Calculated properties

Zn8(ClO4)(NO3)15 (space group No. 146)
functional: r²SCAN+rVV10
formation energy: -0.60 eV per atom

Lu2RuC2 (space group No. 62)
functional: DFT (r2SCAN)
density: 10.56 g/cm³
energy above competing phases: -5 meV/atom
cohesive energy: 6.52 eV/atom
states at Fermi level: 0.67 per eV per atom

RaBaHf2O6 (space group No. 194)
functional: hybrid DFT (HSE06)
computed least direct gap: 4.81 eV
density: 8.53 g/cm³
energy above competing phases: 124 meV/atom

La2SbO2 (space group No. 139)
functional: DFT (PBE)
computed band gap: 0.00 eV
measured: La2SbO2 (anti-ThCr2Si2 type tetragonal, I4/mmm): band gap 0.17 eV (film, optical absorption)